{"compound": "Y₂Se₃", "space_group": "No. 12", "method": "r2SCAN meta-GGA", "calculated min. direct gap [eV]": 2.079}
{"compound": "SrHfF6", "space_group": "Fm-3m", "method": "DFT-LDA", "calculated min. direct gap [eV]": 7.022}
{"compound": "Zn5S4Te", "space_group": "R3m", "method": "PBE0", "calculated min. direct gap [eV]": 1.835}
{"compound": "MgCdTe2", "space_group": "R3m", "method": "WC", "calculated min. direct gap [eV]": 1.190}
{"compound": "rock-salt AgCl", "space_group": "No. 225", "system": "-1.6% uniaxial strain along [111]", "method": "HSE06 hybrid DFT", "remark": "doubtful: the pseudopotential, basis or grid may have caused an error", "calculated min. direct gap [eV]": 4.076, "experiment": "unstrained AgCl (Fm-3m): smallest direct gap = 5.15 eV (single crystal, direct transition at zone centre)"}
{"compound": "AlB₃N₄", "space_group": "No. 215", "method": "DFT (PBEsol)", "calculated min. direct gap [eV]": 3.434}
{"compound": "SnPAsO6", "space_group": "P312", "system": "on the lattice of SnVAsO6", "method": "DFT (PBEsol)", "remark": "doubtful: this method may have relaxed the cell to another structure than the given one", "calculated min. direct gap [eV]": 0.307}
{"compound": "Zr₃S₂Se₄", "space_group": "No. 156", "method": "sX-LDA", "calculated min. direct gap [eV]": 1.482}
{"compound": "SrZnAsF", "space_group": "No. 129", "method": "DFT-LDA", "calculated min. direct gap [eV]": 0.626}
{"compound": "Ba2SH2", "space_group": "P-3m1", "system": "at 4.5 GPa", "method": "HSE06 hybrid DFT", "calculated min. direct gap [eV]": 3.174}
{"compound": "Li₃Lu₂ScPt₃Sn₃", "space_group": "No. 44", "method": "HSE06 hybrid DFT", "calculated min. direct gap [eV]": 1.082}
{"compound": "PbTiO3", "space_group": "P21/m", "system": "+1.5% biaxial strain in the (100) plane", "method": "DD-PBE0+SOC", "calculated min. direct gap [eV]": 4.251}
{"compound": "Ge₂Nb₂O₇", "space_group": "No. 12", "method": "evGW0@r2SCAN", "calculated min. direct gap [eV]": 3.008}
{"compound": "Mg2ZnO3", "space_group": "I4/mmm", "system": "-2.4% uniaxial strain along [110]", "method": "PBE0", "calculated min. direct gap [eV]": 5.933}
{"compound": "Ag2HgSnS2TeSe", "space_group": "P1", "method": "LAK", "calculated min. direct gap [eV]": 0.277}
{"compound": "rock-salt ZnO", "system": "+1.5% uniaxial strain along [001]", "method": "DD-RSH-CAM", "calculated min. direct gap [eV]": 4.511, "experiment": "unstrained ZnO (wurtzite, P63mc): band gap = 3.37 eV (bulk)"}
{"compound": "In3AlP2As2", "space_group": "P3m1", "method": "MGGAC", "calculated min. direct gap [eV]": 1.692}
{"compound": "KLiS", "space_group": "P63/mmc", "method": "DD-r2SCANH", "calculated min. direct gap [eV]": 4.893}
{"compound": "TlInSeCl₆", "space_group": "No. 82", "system": "on the lattice of TlInSeBr6", "method": "AM05", "calculated min. direct gap [eV]": 2.812}
{"compound": "hexagonal GaTe", "space_group": "No. 194", "system": "+1.2% uniaxial strain along [1-100]", "method": "HSE06+D3", "calculated min. direct gap [eV]": 1.367, "strain energy [meV/atom]": 0.946, "uniaxial stress (tension positive) [GPa]": 0.836, "experiment": "GaTe (P63/mmc): smallest direct gap = 1.45 eV (film, optical transmission)"}
{"compound": "Cs₅F₄Cl", "space_group": "No. 12", "method": "HSE06 hybrid DFT", "calculated min. direct gap [eV]": 6.537}
{"compound": "In5P2As2Sb", "space_group": "Imm2", "method": "r2SCAN0+SOC", "calculated min. direct gap [eV]": 1.086}
{"compound": "Ag₂HgGeS₂TeSe", "space_group": "No. 1", "system": "on the lattice of Ag2HgSnS2TeSe", "method": "HSE06 hybrid DFT", "calculated min. direct gap [eV]": 0.681}
{"compound": "InAl₅As₃Sb₃", "space_group": "No. 156", "system": "-1.5% biaxial strain in the (11-20) plane, other dimensions held", "method": "sX-LDA", "calculated min. direct gap [eV]": 0.713}
{"compound": "ZnIn2TiO6", "space_group": "R3", "system": "-1.5% uniaxial strain along [0001]", "method": "r2SCAN+rVV10", "calculated min. direct gap [eV]": 3.141}
{"compound": "KHS", "space_group": "No. 63", "method": "HSE06 hybrid DFT", "calculated min. direct gap [eV]": 4.279}
{"compound": "PbO2", "space_group": "Pnnm", "system": "at 4.5 GPa", "method": "WC", "calculated min. direct gap [eV]": 0.360}
{"compound": "Y2In3Ga3N8", "space_group": "P3m1", "method": "DFT (PBEsol)", "calculated min. direct gap [eV]": 0.576}
{"compound": "Ba₂SnO₄", "space_group": "No. 55", "system": "on the lattice of Ba2PtO4", "method": "HSE12", "calculated min. direct gap [eV]": 4.729}
{"compound": "Mg3ZnO4", "space_group": "C2/m", "system": "at 4.5 GPa", "method": "HSE06 hybrid DFT", "calculated min. direct gap [eV]": 5.846}
{"compound": "MgS", "space_group": "No. 59", "method": "mBJ", "calculated min. direct gap [eV]": 5.062}
{"compound": "F", "space_group": "No. 87", "system": "at 1 GPa", "method": "HSE06+D3(BJ)", "calculated min. direct gap [eV]": 6.787}